Calculated properties

We ran HSE06 hybrid DFT on orthorhombic Fe2 Mn1 (space group Cmcm, #63) (+1.2% biaxial strain in the (100) plane) and found that its atomic volume is 9.9 Å³ per atom.
We ran HSE06 hybrid DFT on orthorhombic Co1 Cu1 Pt8 (space group Cmmm, #65) and found that its electronic density of states near the Fermi level (within about 0.2 eV) is 0.523 states/eV per atom, its spin polarization P close to the Fermi level is -31.89 % and its maximum local spin moment is 2.485 μB.
We ran DFT-LDA on monoclinic ordered ZnSiP1.5As0.5 (space group C2, #5) and found that its atomic volume is 19.0 Å³ per atom.
When tetragonal Ga2 N4 Sn1 Zn1 (space group I-42m, #121) is calculated with PET-OMat-S (machine-learned potential), the bulk elastic modulus is 146 GPa.
We ran r2SCAN meta-GGA on tetragonal Cu1 Ti2 Zn1 (space group I4/mmm, #139) and found that its atomic volume is 14.6 Å³ per atom.
When tetragonal Li2 O4 P1 Tl1 (space group I-42m, #121) is calculated with HSE06 hybrid DFT (remark: without LO-TO splitting), the highest-frequency Γ mode without LO–TO splitting is 1000 cm^-1.
We ran HSEsol on C54 TiSi2 (space group Fddd, #70) (+2.4% uniaxial strain along [100]) and found that its atomic volume is 13.9 Å³ per atom. As measured, unstrained TiSi2 (Fddd) has a volume of 14.14 Å³/atom (diffraction).
We ran GW (G0W0 from HSE06) on trigonal Ga1 O3 Pb1 (space group P-31m, #162) (remark: doubtful) and found that its calculated Eg^dir is 1.128 eV.
When cubic Se4 Tl3 V1 (space group I-43m, #217) is calculated with r2SCAN meta-GGA (remark: without LO-TO splitting), the highest-frequency Γ mode without LO–TO splitting is 374 cm^-1. In experiments on it, the highest zone-centre phonon is 365.9 cm⁻¹ (300 K, Raman).
When orthorhombic ordered Ge0.7Si0.3 (space group Imm2, #44) is calculated with HSE06 hybrid DFT, the calculated band gap is 0.92 eV.
When Er2SbO2 (space group I4/mmm) is calculated with MS1, the atomic volume is 19.2 Å³ per atom.
When ilmenite CdSnO3 (space group R-3, #148) is calculated with SevenNet-0 (machine-learned potential), the minimum optical phonon frequency ω_min at the Γ point (imaginary modes negative) is 97.49 cm^-1.
We ran PET-OMAD-S (machine-learned potential) on trigonal ordered Ga0.75Al0.25As (space group P3m1, #156) and found that its minimum optical phonon frequency ω_min at the Γ point (imaginary modes negative) is 44.73 cm^-1.
We ran rVV10 on monoclinic ordered InTeBr0.5I0.5 (space group Cm, #8) and found that its minimum optical phonon frequency ω_min at the Γ point (imaginary modes negative) is 22.16 cm^-1.
We ran PET-OMat-S (machine-learned potential) on tetragonal Al2 Mg2 Ni1 Pd3 (space group I4mm, #107) and found that its bulk elastic modulus is 110 GPa.
We ran r2SCAN meta-GGA on trigonal As3 In6 N1 P2 (space group P3m1, #156) (-1% biaxial strain in the (0001) plane) (remark: without LO-TO splitting) and found that its highest-frequency Γ mode without LO–TO splitting is 502 cm^-1.
We ran DD-RSH-CAM on trigonal Be1 Se1 (space group P-3m1, #164) (on the lattice of BeS) and found that its calculated Eg^dir is 5.528 eV. Measurements on unstrained Be1 Se1 (zincblende, F-43m) find a smallest direct gap of 5.5 eV (direct gap at zone centre).
When orthorhombic Hf1 Se4 Sn1 (space group Cmmm, #65) is calculated with TM, the electronic density of states near the Fermi level (within about 0.2 eV) is 0.142 states/eV per atom.
We ran PET-OMat-S+D3(BJ) (machine-learned potential) on orthorhombic ordered Sc0.75In0.25N (space group Pmmm, #47) (+2.4% biaxial strain in the (010) plane) and found that its atomic volume is 12.0 Å³ per atom.
When rock-salt BaO (space group Fm-3m, #225) is calculated with r2SCAN meta-GGA, the length of lattice vector a is 5.542 Å, the density is 5.982 g/cm3, the mean nearest-neighbour distance is 2.771 Å, the shortest O–X distance (X in the first shell) is 2.771 Å and the longest O bond length in the first coordination shell is 2.771 Å. When it is measured, a = 5.539 Å (NaCl type, 298 K) and the density is 5.992 g/cm³ (rock salt, 298 K, X-ray density).
When trigonal In3 Rh2 (space group P-3m1, #164) is calculated with PET-OMat-S (machine-learned potential) (remark: without LO-TO splitting), the highest-frequency Γ mode without LO–TO splitting is 186 cm^-1.
When Heusler HfPd2Sn (space group Fm-3m, #225) (+1.6% biaxial strain in the (001) plane, other dimensions held) is calculated with r²SCAN+D3(BJ)+SOC, the electronic density of states near the Fermi level (within about 0.2 eV) is 0.382 states/eV per atom, the mean magnitude of the group velocity on the Fermi surface is 5.501 10⁵ m/s, the energy difference ΔE with respect to the unstrained lattice is 8.910 meV per atom and the mean in-plane stress (negative in compression) is 4.942 GPa.
When LaInSb2Te6 (space group Imm2) is calculated with HSE06 hybrid DFT, the atomic volume is 33.5 Å³ per atom.
When Zr2Se (space group P63/mmc) is calculated with HSE06 hybrid DFT, the atomic volume is 21.6 Å³ per atom. As measured, Zr2Se (Pnnm) has a volume of 19.98 Å³/atom (diffraction).
We ran MACE-MPA-0 (machine-learned potential) on CaZrIr2 (space group P4/mmm) (-3% biaxial strain in the (001) plane) and found that its atomic volume is 18.8 Å³ per atom.
We ran r2SCAN meta-GGA on rhombohedral As1 H3 K3 Na3 Sb2 (space group R3, #146) and found that its effective mass of electrons is 0.27 m₀.
When triclinic ordered CuIn0.5Al0.5S0.5Se1.5 (space group P1, #1) is calculated with r2SCAN meta-GGA, the minimum optical phonon frequency ω_min at the Γ point (imaginary modes negative) is 61.59 cm^-1.
We ran EAM (force field) on NiAlCu2 (space group I-4m2) (remark: without LO-TO splitting) and found that its highest-frequency Γ mode without LO–TO splitting is 303 cm^-1.
We ran B3PW91 on orthorhombic KCO2H (space group Cmcm, #63) and found that its calculated band gap is 6.38 eV.
When orthorhombic C1 Sc4 Se3 (space group Cmmm, #65) is calculated with r2SCAN meta-GGA, the intrinsic resistivity at 300 K is 41.5 uOhm cm.
We ran DFT (PBEsol) on Al3NP2 (space group P3m1) (-3% biaxial strain in the (0001) plane) and found that its minimum optical phonon frequency ω_min at the Γ point (imaginary modes negative) is 79.97 cm^-1.
We ran SevenNet-0 (machine-learned potential) on tetragonal Pd1 Rh2 Ti3 (space group P4/mmm, #123) and found that its elastic stiffness coefficient c44 is 25.59 GPa, its ν (Hill average) is 0.430, its longitudinal wave speed cL in a polycrystal is 4.716 km/s, its polycrystalline transverse sound velocity is 1.655 km/s and its elastic Debye temperature θD is 225.1 K.